{"compound": "TiMoNb3Ru5", "space_group": "Pm", "system": "under uniaxial strain of +1% in the [100] direction", "method": "DFT (PBE)", "a-axis lattice constant [angstrom]": 6.974, "lattice constant b [angstrom]": 3.035, "length of lattice vector c [angstrom]": 7.389, "calculated density [g/cm^3]": 9.904, "⟨dNN⟩ [angstrom]": 2.634, "shortest Mo–neighbor distance in the first coordination shell [angstrom]": 2.561}
{"compound": "CaPbO2", "space_group": "Pmma", "method": "DFT (PBEsol)", "lowest optical phonon frequency at Γ (imaginary shown as negative) [1/cm]": 72.90, "relative permittivity εr (electronic contribution, averaged over directions)": 7.218, "n∞ (orientational average)": 2.687}
{"compound": "MnFeCo2", "space_group": "Imm2", "system": "(001)-plane biaxial strain: +1.2%", "method": "DFT (PBEsol)", "remark": "doubtful", "strain energy per atom [meV per atom]": 3.650}
{"compound": "niobium monoarsenide", "space_group": "I41md", "method": "r2SCAN meta-GGA", "calculated density [g/cm^3]": 7.921, "⟨dNN⟩ [angstrom]": 2.624, "a-axis lattice constant [angstrom]": 3.457, "length of lattice vector c [angstrom]": 11.78, "average distance from the As site to its 6 nearest neighbors [angstrom]": 2.628, "measured": "density = 7.93 g/cm³ (tetragonal), a = 3.454, c = 11.684 Å (tetragonal, powder, 300 K, synchrotron XRD)"}
{"compound": "Li2PdO2", "space_group": "Immm", "method": "DFT (PBEsol)", "lowest optical phonon frequency at Γ (imaginary shown as negative) [1/cm]": 224.6, "relative permittivity εr (electronic contribution, averaged over directions)": 5.475}
{"compound": "Rb2PbO3", "space_group": "Cmc21", "method": "DFT (PBE)", "longest O bond length in the first coordination shell [angstrom]": 2.230}
{"compound": "Hf2GeSiO8", "space_group": "Cmm2", "method": "HSE06@PBE", "computed smallest direct gap [eV]": 4.693}
{"compound": "L12 Fe3Pt", "space_group": "Pm-3m", "method": "r2SCAN meta-GGA", "net spin moment [μB/atom]": 2.27, "measured": "saturation moment per atom = 2.2 μB (Cu3Au (L1_2) type, ordered, extrapolated to 0 K, magnetization)"}